Cu3TaS4 (P-43m): theory against experiment

Lattice constant a
- calculated, DFT-r2SCAN: 5.304 Å
- expt.: 5.514 Å (powder)

Band gap
- calculated, revTPSS: 0.55 eV
- calculated, DFT-r2SCAN: 0.65 eV
- calculated, TM: 0.59 eV
- calculated, DFT (LDA): 0.48 eV
- calculated, DFT-HSE06: 1.47 eV
- calculated, DFT-PBEsol: 0.50 eV
- calculated, optB88-vdW: 0.50 eV
- expt.: 2.75 eV (powder, optical measurement)
- expt.: 2.83 eV (powder, optical spectroscopy)
- expt.: 2.7 eV (optical gap, at an unstated temperature, by optical absorption)